Computed values

Cu5In (space group P-62m)
functional: SevenNet-0 (machine-learned potential)
remark: without LO-TO splitting
highest zone-center phonon: 220 cm-1

Sn2Si7C (space group R3m), -0.75% biaxial strain in the (0001) plane
functional: r²SCAN
remark: without LO-TO splitting
highest zone-center phonon: 723 cm-1

cubic Al<sub>2</sub>MgSe<sub>4</sub> (space group #227)
functional: AM05
remark: without LO-TO splitting
highest zone-center phonon: 367 cm-1

YLu2F3Br6 (space group C2/m), -0.5% uniaxial strain along [001]
functional: rVV10
remark: without LO-TO splitting
highest zone-center phonon: 509 cm-1

MgNb2Ni3 (space group P4/mmm), on the lattice of MgNb2Ir3
functional: PET-OMat-S (machine-learned potential)
remark: without LO-TO splitting
highest zone-center phonon: 189 cm-1

FeIr3 (space group I4/mmm)
functional: r²SCAN
remark: without LO-TO splitting
highest zone-center phonon: 214 cm-1

Ag2Al2S2TeSe (space group P1)
functional: r²SCAN
remark: without LO-TO splitting
highest zone-center phonon: 426 cm-1

monoclinic CaClO (space group #12)
functional: HSE06+D3
remark: without LO-TO splitting
highest zone-center phonon: 956 cm-1

orthorhombic Mo<sub>2</sub>PbSn<sub>3</sub> (space group #42)
functional: HSE06
remark: without LO-TO splitting
highest zone-center phonon: 224 cm-1

triclinic BiBr<sub>3</sub>Cl<sub>3</sub>Li<sub>2</sub>Rb (space group #1), +1% biaxial strain in (100), no Poisson relaxation
functional: PBEsol
remark: without LO-TO splitting
highest zone-center phonon: 277 cm-1

In4GaAsSb4 (space group Imm2), +2.4% biaxial strain in the (001) plane, other dimensions held
functional: r²SCAN
remark: without LO-TO splitting
highest zone-center phonon: 197 cm-1

tetragonal Cu<sub>2</sub>CdGeS<sub>4</sub> (copper cadmium germanium sulfide) (space group #121)
functional: PET-OMAD-S (machine-learned potential)
remark: without LO-TO splitting
highest zone-center phonon: 366 cm-1
observed: Cu2CdGeS4 (Pmn21): highest zone-centre phonon = 388 cm⁻¹ (powder, 295 K, micro-Raman)

SrCu4Sb2 (space group R-3m)
functional: r²SCAN
remark: without LO-TO splitting
highest zone-center phonon: 187 cm-1

cubic AlCuMgPt (space group #216)
functional: PBEsol
remark: without LO-TO splitting
highest zone-center phonon: 317 cm-1

YGaAl2N4 (space group Cm)
functional: PBEsol
remark: without LO-TO splitting
highest zone-center phonon: 719 cm-1

cubic AuCdSn (space group #216), at the lattice parameters of AgAuSn
functional: PBEsol
remark: without LO-TO splitting
highest zone-center phonon: 142 cm-1

V2S (space group P4/nmm)
functional: vdW-DF3-opt1
remark: without LO-TO splitting
highest zone-center phonon: 387 cm-1

In3P2 (space group R-3m)
functional: HSE06
remark: without LO-TO splitting
highest zone-center phonon: 233 cm-1

triclinic As<sub>2</sub>GaInO<sub>8</sub> (space group #2)
functional: PBEsol
remark: without LO-TO splitting
highest zone-center phonon: 763 cm-1

In7Sn2 (space group P-31m), +1.6% biaxial strain in the (11-20) plane
functional: r²SCAN
remark: without LO-TO splitting
highest zone-center phonon: 91 cm-1

orthorhombic ordered Sc<sub>0.875</sub>Al<sub>0.125</sub>N (space group #65)
functional: PET-OMat-S (machine-learned potential)
remark: without LO-TO splitting
highest zone-center phonon: 654 cm-1

double perovskite strontium aluminum tantalate
functional: SevenNet-0+D3(BJ) (machine-learned potential)
remark: without LO-TO splitting
highest zone-center phonon: 867 cm-1

TiIrRhPt (space group Pmmm), +3% uniaxial strain along [100], other dimensions held
functional: HSE06
remark: without LO-TO splitting
highest zone-center phonon: 223 cm-1

tetragonal Tl<sub>2</sub>WO<sub>4</sub> (thallium(I) tungstate) (space group #121)
functional: r²SCAN
remark: without LO-TO splitting
highest zone-center phonon: 925 cm-1